Computed values

NiWO4 (P2/c), on the r2SCAN structure by HSE06 hybrid DFT (remark: on the structure from r²SCAN) → electronic contribution to the dielectric constant 4.98
InI (Cmcm) by PET-OMATPES (a learned potential that was trained on r2SCAN), at its own relaxed structure and not DFT's → atomic volume 38.0 Å³/atom; vs measured: volume 37.20 Å³/atom (diffraction)
hexagonal close-packed Zn by r2SCAN+rVV10 (remark: the same as without the splitting, since it has no polar mode) → top Γ-point phonon frequency ν_max with the long-range dipole-dipole (LO-TO) correction 163 cm^-1
intermetallic Ti₂Ga (P6₃/mmc, hexagonal) by vdW-DF3-opt2 → atomic volume 15.8 Å³/atom; vs measured: volume 16.15 Å³/atom (diffraction)